Calculations on hieratite (KSF) (under uniaxial strain of +1.5% in the [111] direction) with GGA-PBEsol yield a lattice constant a of 8.108 Å, a density of 2.745 g/cm³, a mean distance to the nearest neighbour of 1.963 Å, a shortest distance from K to its first shell of neighbours of 2.868 Å, a longest distance from K to its first shell of neighbours of 2.907 Å and a mean transverse strain of -0.394 %. In the lab, unstrained K2SiF6 (J1_1 (K2PtCl6 type), Fm-3m) shows a = 8.19 Å (diffraction). In the lab, unstrained K2SiF6 (cubic, Fm-3m) shows a density of 2.66 g/cm³.
With HSE06@PBE, we obtain for GeO2 (P6422) a theoretical smallest direct gap of 5.197 eV. In experiments on GeO2 (rutile, P42/mnm), the band gap is 4.68 eV.
With GGA-PBE, we obtain for Sr2HfRuO6 (P4/mbm) a volume of 13.1 Å³/atom.
With GGA-PBEsol, we obtain for CuZr (Cm) a density of states within about 0.2 eV of the Fermi level of 0.991 states/eV per atom.
Calculations on NbS4W (P-6m2) (ε_biax = +1.5% in the (0001) plane) with PBE+D3(BJ) yield a lattice constant a of 3.276 Å, a lattice constant c of 11.97 Å, a density of 6.046 g/cm³, a mean distance to the nearest neighbour of 2.447 Å, a shortest distance from W to its first shell of neighbours of 2.433 Å and a longest distance from W to its first shell of neighbours of 2.433 Å.
With GGA-PBEsol, we obtain for CsCl-type RuZr (under 8 GPa) (remark: doubtful) a mean Fermi velocity of 6.731 10⁵ m/s.
Calculations on ordered Cu2Sb0.5As0.5 (P4mm) with PBE+D3(BJ) (remark: doubtful: it includes the strain energy of another functional's geometry) yield a formation energy of 0.04 eV/atom.
Calculations on C40 vanadium disilicide with LDA yield a volume of 12.2 Å³/atom. In the lab, it shows a volume of 12.82 Å³/atom (diffraction).